Calculated properties

According to PET-OMat-S (machine-learned potential), Hg2 S2 Se1 Zn1 (No. 156) (under uniaxial strain of -2% in the [1-100] direction) (remark: without LO-TO splitting) has a highest phonon wavenumber at q = 0 (without LO–TO splitting) of 273 1/cm.
At the SevenNet-l3i5 (machine-learned potential) level, Ba3 Hf1 O9 Zr2 (No. 123) (remark: without LO-TO splitting) shows a highest phonon wavenumber at q = 0 (without LO–TO splitting) of 696 1/cm.
According to LDA, NiZnSn2 (P-3m1) (at 7.5 GPa) (remark: without LO-TO splitting) has a highest phonon wavenumber at q = 0 (without LO–TO splitting) of 281 1/cm.
At the PBE level, C1 Ge1 Pb2 (No. 115) (remark: without LO-TO splitting) shows a highest phonon wavenumber at q = 0 (without LO–TO splitting) of 409 1/cm.
At the PET-OMAD-S (machine-learned potential) level, Sr2ScVO6 (P4/mmm) (remark: without LO-TO splitting) shows a highest phonon wavenumber at q = 0 (without LO–TO splitting) of 788 1/cm.
According to MACE-MPA-0 (machine-learned potential), Fe6 Sn1 Zn1 (No. 10) (remark: without LO-TO splitting) has a highest phonon wavenumber at q = 0 (without LO–TO splitting) of 266 1/cm.
According to r2SCAN, cinnabar-type HgTe (+1% biaxial strain parallel to (0001)) (remark: without LO-TO splitting) has a highest phonon wavenumber at q = 0 (without LO–TO splitting) of 180 1/cm. As measured, HgTe (zinc blende, F-43m) has a highest zone-centre phonon of 116 cm⁻¹ (film, 1.5 K, resonant Raman scattering).
According to PBEsol, Mo1 Si6 W2 (No. 21) (-2.4% biaxial strain parallel to (100)) (remark: without LO-TO splitting) has a highest phonon wavenumber at q = 0 (without LO–TO splitting) of 455 1/cm.
At the PBEsol level, Mo1 Ta1 (No. 65) (remark: without LO-TO splitting) shows a highest phonon wavenumber at q = 0 (without LO–TO splitting) of 230 1/cm.
At the PBEsol level, Al1 Cu1 O2 (No. 194) (with the lattice vectors of CuGaO2) (remark: without LO-TO splitting) shows a highest phonon wavenumber at q = 0 (without LO–TO splitting) of 756 1/cm. As measured, unstrained Al1 Cu1 O2 (delafossite, R-3m) has a highest zone-centre phonon of 767 cm⁻¹ (powder, Raman spectroscopy).
At the PET-OMat-S (machine-learned potential) level, Pt1 W1 (No. 123) (under uniaxial strain of -1.5% in the [110] direction) (remark: without LO-TO splitting) shows a highest phonon wavenumber at q = 0 (without LO–TO splitting) of 156 1/cm.
According to PW91, B1 InN (remark: without LO-TO splitting) has a highest phonon wavenumber at q = 0 (without LO–TO splitting) of 247 1/cm. In the lab, InN (F-43m) shows a highest zone-centre phonon of 457 cm⁻¹ (film, Raman scattering).